Computed values

We ran N12 on AlGa3BSb5 (space group R3m) and found that its mean atomic volume is 26 Å3/atom. We ran BEEF-vdW on AgSrGe3 (space group I4mm) and found that its mean atomic volume is 23 Å3/atom. We ran PET-OMat-S (machine-learned potential) on Al2In3Sb5 (space group R3m) and found that its mean atomic volume is 34 Å3/atom. When Co2YGe2 (space group I4/mmm) is calculated with PBEsol+U, the mean atomic volume is 15 Å3/atom. When Bi2PbSr (space group P4/mmm) is calculated with r²SCAN+SOC, the mean atomic volume is 33 Å3/atom. We ran DFT (PBEsol) on MnCo2Fe3 (space group P-3m1) and found that its mean atomic volume is 11 Å3/atom. Experimentally, Mg2GeO4 (Fd-3m) has a volume of 10.01 Å³/atom (diffraction). When Mg2GeO4 (space group I-42d) is calculated with DFT (r2SCAN), the mean atomic volume is 12 Å3/atom. When Pb2Cd2S3Te (space group R3m) is calculated with DFT (PBEsol), the mean atomic volume is 31 Å3/atom. When Ni2Cu2RhNb (space group Imm2) is calculated with PET-OMat-S (machine-learned potential), the mean atomic volume is 13 Å3/atom. We ran DFT (r2SCAN) on AuRuTa4 (space group P4/mmm) and found that its mean atomic volume is 17 Å3/atom. When YSi2 (P6/mmm) is measured, the volume is 17.71 Å³/atom (diffraction). We ran DFT-LDA on ThSi2-type YSi2 and found that its mean atomic volume is 18 Å3/atom. When Zn4HgS4Te (space group Imm2) is calculated with DFT (PBEsol), the mean atomic volume is 22 Å3/atom. We ran DFT (r2SCAN) on Al2Ga5P3Sb4 (space group R3m) ((0001)-plane biaxial strain: +1%) and found that its mean atomic volume is 26 Å3/atom. When Al4Ir6Rh3Ag3 (space group Cm) is calculated with DFT (r2SCAN), the mean atomic volume is 15 Å3/atom. We ran DFT (r2SCAN) on Hg4SSe2Te (space group R3m) ((10-10)-plane biaxial strain: +0.75%) and found that its mean atomic volume is 30 Å3/atom. We ran hybrid DFT (HSE06) on SnCdAg2TeS2Se (space group Cm) (uniaxial strain ε = -1.2% along [010]) and found that its mean atomic volume is 28 Å3/atom. When ZnCd2Mg2Te5 (space group R3m) is calculated with DFT (PBEsol), the mean atomic volume is 26 Å3/atom. When SrCu2GeS4 (P32) is measured, the volume is 20.81 Å³/atom (diffraction). When SrCu2GeS4 (space group I-42m) is calculated with PET-OMat-S (machine-learned potential), the mean atomic volume is 21 Å3/atom. Experiment gives TaTe2 (C2/m) a volume of 26.32 Å³/atom (diffraction). We ran rVV10 on TaTe2 (space group Fmm2) and found that its mean atomic volume is 28 Å3/atom. When AlIr2Mn2Ti2Ge (space group P-4m2) is calculated with PET-OMat-S (machine-learned potential), the mean atomic volume is 14 Å3/atom. We ran DFT (r2SCAN) on Hf2Ir2Co2InGa (space group P-4m2) (-2% biaxial strain in the (001) plane) and found that its mean atomic volume is 15 Å3/atom. We ran rev-vdW-DF2 on PtHf3S6Se2 (space group P3m1) and found that its mean atomic volume is 22 Å3/atom. We ran DFT (PBEsol) on CaSn2Te3 (space group Immm) and found that its mean atomic volume is 31 Å3/atom. We ran r²SCAN+SOC on PbSn2Ti3Zr3 (space group P-62m) and found that its mean atomic volume is 21 Å3/atom.